Calculated properties

Crystal, Space group, System, Functional, Remark, Result, experiment
Ru₃W, No. 139, "(100) surface plane, thickness t = 7.6 Å", AM05, doubtful: it includes the strain energy of another functional's geometry, surface energy 3.6 J m⁻², -
Zr4CuAs, P4/mcc, "(101) surface, 8.3 Å film", HSE12, -, computed band gap 0.0 eV, -
hexagonal CsVCl3, P63/mmc, "(11-20) surface, 14.4 Å film", hybrid DFT (HSE06), not the ground state, surface energy 0.2 J m⁻², -
C₄Hf₂Ti₃, No. 12, "B substituting for C (next to 1 Hf and 5 Ti), site fraction 1/12", DFT-PBEsol, -, substitution energy E_sub 1.2 eV, -
Ga₃PtZr₄, No. 25, "neutral vacancy on the Ga sublattice (site 2 of 3), periodic cell with 32 atoms", DFT-PBEsol, -, N(E) within ~0.4 eV of EF 0.802 states/eV per atom, -
H₄N₂Sr, No. 70, "Rb substituting for Sr, site fraction 1/4", MS0, doubtful, total magnetic moment per cell 1 μB, -
CdCl₂OPb, No. 14, "(010) surface plane, thickness t = 12.0 Å", hybrid DFT (HSE06), -, E_vac − E_CBM 3.3 eV, -
HfIn₂MnS₆Ti, No. 5, -, LAK, doubtful: it includes the strain energy of another functional's geometry, energy relative to the composition-weighted average of In₂MnHf₂S₆ and In₂MnTi₂S₆ in their C2/m forms 3.500 meV/atom, -
tin arsenide, No. 194, "(101̄0) surface plane, thickness t = 10.3 Å", r²SCAN+D3(BJ), -, surface energy 0.7 J m⁻², -
vacancy-ordered double perovskite rubidium hexachlorostannate, -, -, rev-vdW-DF2, -, E_form -1.6 eV/atom, "formation enthalpy -1529 kJ/mol (powder, 298 K, solution calorimetry)"
Au₃Cu₂, No. 71, "(001) surface plane, thickness t = 7.5 Å", DFT (r2SCAN), -, mean NN distance 2.660 Å; film thickness (nucleus to nucleus) 5.817 Å; shortest interatomic distance d_min 2.651 Å, -
GeMo₄Si₂V, No. 140, "(101) surface plane, thickness t = 4.3 Å", DFT (r2SCAN), -, workfunction 4.5 eV, -
Rh₃V, No. 221, -, DFT-PBEsol, -, N(E) within ~0.4 eV of EF 0.736 states/eV per atom, -
AlC₂GeNb₄, No. 187, "neutral vacancy on the Nb sublattice (site 2 of 2), periodic cell with 32 atoms", DFT-PBEsol, -, N(E) within ~0.4 eV of EF 0.463 states/eV per atom, -
CuTiZr₂, -, "(110) film, ca. 11 Å thick, outermost copper exchanged for silver", optB88-vdW, -, N(E) within ~0.2 eV of EF 1.120 states/eV per atom, -
Ga3AlPSb3, P3m1, "(11-20) surface, 8.4 Å film", hybrid DFT (HSE06), -, E_vac − E_CBM 3.7 eV, -
Ba₄Bi₂KO₁₀Rb, No. 12, -, DFT-PBEsol, -, effective mass of electrons 0.71 m_0, -
CoGaB2O6, R-3, "neutral O vacancy, 40-atom cell", DD-PBE0, -, computed energy of the lowest unoccupied state relative to the highest occupied state 1.135 eV; total magnetic moment per cell 14 μB; largest single-site spin moment (m_max) 3.190 μB, -
Al₄PdSi, No. 141, "(110) surface plane, thickness t = 4.2 Å", DFT-PBEsol, -, N(E) within ~0.2 eV of EF 0.421 states/eV per atom, -
Ru₃Sc₄Si, -, "(110) film, about 9 Å thick, orientation given in the ordered crystal's axes, with osmium in place of the outermost ruthenium", HSE03, -, workfunction 4.2 eV, -
Sr4CaBi2O2, P4/mmm, -, SevenNet-0 (machine-learned potential), -, elastic constant C44 18.14 GPa; max. Γ phonon freq. (computed cell) 347.9 cm^-1; energy relative to the composition-weighted average of Sr₅Bi₂O₂ and Ca₅Bi₂O₂ in their P4/mmm forms -12.83 meV/atom; ν_VRH 0.309; polycrystalline longitudinal sound velocity 3.373 km/s; polycrystalline shear wave velocity 1.773 km/s, -
OII-hafnia, -, -, HISS, -, computed maximum gap around the Fermi energy 5.854 eV; computed energy of the lowest unoccupied state relative to the highest occupied state 5.854 eV, HfO2 (phase not stated): band gap 6.0 eV
Cu2ZrF8, I422, -, EV93, -, largest single-site spin moment (m_max) 0.738 μB, -
Y2Ir2O7, Fd-3m, -, SevenNet-l3i5 (machine-learned potential), -, bulk modulus 191 GPa, -
Mo₂S₅Te₃V₂, No. 156, -, r²SCAN+rVV10, -, cell parameter a 3.316 Å; length of lattice vector c 25.85 Å, -
FMg₂N, No. 141, "(110) surface plane, thickness t = 7.4 Å", hybrid DFT (HSE06), -, mean NN distance 1.993 Å; film thickness (nucleus to nucleus) 5.740 Å; shortest interatomic distance d_min 1.933 Å, -
CuPd, No. 166, "(101̄0) surface plane, thickness t = 9.3 Å", hybrid DFT (HSE06), doubtful: it includes the strain energy of another functional's geometry, surface energy 1.5 J m⁻², -
Y3Zr3TaN8, R-3m, "Pb substituting for Zr, 1 in 12", DFT (r2SCAN), -, substitution energy E_sub 6.8 eV, -
barium hexafluoroplumbate, No. 148, "(112̄0) surface plane, thickness t = 11.1 Å", hybrid DFT (HSE06), -, computed band gap 5.5 eV, -
AlPd₄ZnZr₂, No. 164, "Fe substituting for Pd (next to 4 Pd, 3 Zn and 4 Zr), site fraction 1/16", AM05, doubtful: it includes the strain energy of another functional's geometry, substitution energy E_sub 1.4 eV, -
CdMgSe₂, No. 166, "(112̄0) surface plane, thickness t = 7.9 Å", LAK, -, E_vac − E_CBM 4.2 eV, -
As₂Hf₆N₁₀Sc₉, No. 8, close dopant pair, MACE-MPA-0 (machine-learned potential), -, pair interaction energy (negative = attractive) -1.421 eV, -